First-principles data

1. K3Cl2Br [P-3m1], +1% biaxial strain in the (0001) plane: LDA (VWN) directionally averaged hole effective mass (harmonic mean) 1.325 mₑ
2. MnCoPt [I4mm], +0.5% biaxial strain in the (100) plane: PBEsol magnetic moment 0.00 μ_B/atom
3. BaSnN2C2S2Cl2 [Pm], -1.6% biaxial strain in the (001) plane: HSE06@PBE (remark: doubtful: the step to a band edge, which was taken from another method's bands, may not hold here) calculated band gap Eg 3.34 eV
4. NiPtAg2Au4 [P4/mmm]: PET-OMat-S (machine-learned potential) average volume per atom 16.8 Å3/atom
5. CdZn3SSe3 [R3m], -1% uniaxial strain along [1-100]: r2SCAN electron effective mass 0.13 mₑ
6. LiHg3 [P63/mmc], +1.2% biaxial strain in the (0001) plane: PET-OMat-S (machine-learned potential) average volume per atom 22.8 Å3/atom
7. M'-type YTaO4: HSE06 calculated band gap Eg 5.60 eV; vs experiment: band gap = 5.1 eV (powder, absorption edge and luminescence excitation)
8. Tl2BiSbTe4 [C2/m]: r2SCAN formation energy -0.30 eV/atom
9. delta-AuSn [P63/mmc], -2% uniaxial strain along [11-20]: r2SCAN (remark: doubtful) E(ε) − E(0) 0.538 meV/atom
10. In2SbAs [P-4m2], +2% biaxial strain in the (001) plane: PBE E(ε) − E(0) 4.281 meV/atom, average of the two in-plane principal stresses (tension taken as positive) 1.063 GPa
11. GaBAsSb [R3m]: LDA formation energy 0.24 eV/atom
12. SiO2 [P1]: PBEsol unit-cell parameter a 4.938 angstrom, cell length b 7.111 angstrom, lattice constant c 7.119 angstrom, density 1.927 g/cc, avg. NN distance rNN 1.622 angstrom; vs experiment: density = 2.281 g/cm³ (α-tridymite, triclinic (pseudo-orthorhombic))